Simulation summary

Rb2VBr5 [I4mm]; PET-OMat-S (machine-learned potential); lowest Γ-point phonon frequency excluding acoustic modes (imaginary reported as negative): -40.91 cm-1
SnHg2STeSe [Cmcm, no. 63]; PET-OMat-S (machine-learned potential); mean atomic volume: 26.4 Å^3/atom
Hf3Si3N8 [R3, no. 146], +1.5% biaxial strain parallel to (0001); AM05; harmonic mean of the directional hole effective masses: 1.770 m₀
zinc aluminate spinel [Fd-3m, no. 227]; HSE06; mean atomic volume: 9.5 Å^3/atom; vs lab value: volume = 9.46 Å³/atom (diffraction)
Ge3SSe3Te2 [P3m1, no. 156], -2.4% biaxial strain parallel to (0001); rev-vdW-DF2; mean atomic volume: 23.1 Å^3/atom
GaSiGe2C3N [Pm, no. 6]; PET-MAD-S 1.6+D3(BJ) (machine-learned potential); mean atomic volume: 11.3 Å^3/atom
Mo2W3Al3 [Cmm2, no. 35]; HSEsol; electronic DOS in a window of about ±0.2 eV centered on the Fermi energy: 0.338 states/eV per atom
CuNiCo2 [P2_1/m, no. 11]; r2SCAN; electronic DOS in a window of about ±0.2 eV centered on the Fermi energy: 0.878 states/eV per atom; degree of spin polarisation around EF: -67.65 %; max. atomic spin moment ms: 1.888 Bohr magnetons
GaHf4S8 [F-43m, no. 216], fixed Ti4GaS8 cell; r2SCAN; electronic DOS in a window of about ±0.4 eV centered on the Fermi energy: 0.329 states/eV per atom; Voigt–Reuss–Hill shear modulus: 36.85 GPa; E_VRH: 99.64 GPa; elastic constant C11: 158.0 GPa; elastic constant C12: 89.25 GPa; elastic constant C44: 38.58 GPa
InSb2Se [P-1]; r2SCAN; formation energy per atom: -0.28 eV per atom
Sc4Ba3O9 [R-3, no. 148]; PBEsol; mean atomic volume: 14.2 Å^3/atom
WPbCu6Se8 [F-43m, no. 216]; r2SCAN; mean atomic volume: 23.0 Å^3/atom
ZrHf3Sb2As2 [P-6m2, no. 187]; PET-MAD-S 1.6 (machine-learned potential); Voigt–Reuss–Hill shear modulus: 60.62 GPa; E_VRH: 153.6 GPa; highest Γ-point phonon frequency of the simulation cell: 261.1 cm-1; total-energy difference E − E(ordered P3m1): 0.220 meV atom⁻¹; Voigt-Reuss-Hill Poisson ratio ν_VRH: 0.267; polycrystalline longitudinal elastic wave velocity vl: 4.435 km s⁻¹
beta-GaCo, +0.75% biaxial strain parallel to (111); r2SCAN+rVV10; mean atomic volume: 11.5 Å^3/atom; vs lab value: unstrained GaCo (Pm-3m): volume = 11.98 Å³/atom (diffraction)
Li6UO6 (hexalithium uranate) [R-3m, no. 166], +3% strain along [1-100], no Poisson relaxation; PBEsol; strain energy: 4.483 meV atom⁻¹; uniaxial stress (+ tensile, − compressive): 4.153 GPa
Mo2WS6, nanosheet; HSE06; calculated minimum direct energy gap: 2.127 eV; harmonic mean of the directional hole effective masses: 0.471 m₀
Ga2AlAg3S6 [P31c, no. 159], +1.6% strain applied along the [11-20] axis; r2SCAN; length of lattice vector c: 13.65 Å; density: 5.028 g/cm³; mean nearest-neighbour distance: 2.417 Å; shortest Ag–neighbor distance in the first coordination shell: 2.418 Å; maximum first-shell bond length around silver: 2.778 Å; mean ε_trans: -0.496 %
C2H7N3S2 [P-1, no. 2]; SOGGA (remark: doubtful); harmonic mean of the directional hole effective masses: 3.762 m₀
InCuAl2O4 [P-6m2]; PET-MAD-S 1.6 (machine-learned potential); mean atomic volume: 10.9 Å^3/atom
β1-AlCu3, -0.75% biaxial strain parallel to (110); WC; calculated E_gap: 0.00 eV
SnCd2Pb2Se5 [R3m, no. 160], R3m ordering, 12% unlike pairs; HSE06 (remark: doubtful: it includes the strain energy of another functional's geometry); total energy with respect to the R-3m configuration with 0% unlike-atom pairs: 0.143 meV atom⁻¹
PbGeSeO6 [P312, no. 149], fixed PbGeTeO6 cell; HSE06; calculated E_gap: 2.80 eV
LaAsS4 [I4_1/a, no. 88]; r2SCAN; harmonic mean of the directional hole effective masses: 0.963 m₀; Voigt–Reuss–Hill shear modulus: 21.94 GPa; E_VRH: 59.00 GPa; elastic constant C11: 101.5 GPa; elastic constant C12: 57.84 GPa
SnCa4GeTe6 [C2/m, no. 12]; PBEsol (remark: doubtful); electron band mass: 0.12 m₀